ordered In₀.₅Al₀.₂₅Ga₀.₂₅P₀.₅Sb₀.₅ (Cm, #8), -0.8% (010) biaxial strain
functional: AM05
theoretical band gap: 0.40 eV

Zn₂AlNO₂ (Cmc2₁, #36)
functional: HSE06
theoretical band gap: 3.27 eV

Pt₂CuZn (I4/mmm, #139)
functional: optB86b-vdW
theoretical band gap: 0.00 eV

Cd₃Te₂Se (Cmc2₁, #36)
functional: PBEsol+D3(BJ)
theoretical band gap: 0.67 eV

ordered Mg₀.₄Cd₀.₂Hg₀.₂Zn₀.₂Se (Cm, #8)
functional: HSE06
theoretical band gap: 1.95 eV

wurtzite BeO (P63mc), at 2 GPa
functional: DD-r2SCANH
theoretical band gap: 11.61 eV
experiment: BeO (wurtzite, P63mc) at ambient pressure: band gap = 10.6 eV

rock-salt TaC (Fm-3m), +1.6% biaxial strain in the (110) plane, other dimensions held
functional: HSE03+SOC
theoretical band gap: 0.00 eV

NbNi₂Ga (Immm, #71)
functional: HSE06
theoretical band gap: 0.00 eV
experiment: NbNi2Ga (Heusler, Fm-3m): band gap = 0 eV (a metal, no gap)

La₂Pd₂Ge (Immm, #71)
functional: PBEsol+DMFT
theoretical band gap: 0.00 eV

BaMn₂Sn₂ (I4/mmm, #139), applied [100]–[001] shear of +2.25%
functional: HISS
theoretical band gap: 0.00 eV

open-framework Si (Si24)
functional: GW (G0W0@r2SCAN)
theoretical band gap: 1.05 eV
experiment: band gap = 1.35 eV (Si24, quasi-direct)

BaMnGe (P4/nmm, #129)
functional: LDA
theoretical band gap: 0.00 eV

Ge₂N₂O (Imm2, #44), +1.6% (001) biaxial strain
functional: SCAN0
theoretical band gap: 4.87 eV

Mg₂LaYSc₂Pt₄ (C222, #21)
functional: vdW-DF2
theoretical band gap: 0.00 eV

RaAuSeF (P4/nmm, #129)
functional: r2SCAN
theoretical band gap: 0.60 eV

ordered Mo₂Sn₀.₅Ge₀.₅C (P6̄m2, #187), with the lattice vectors of Mo₄AlGeC₂
functional: HSE06
theoretical band gap: 0.00 eV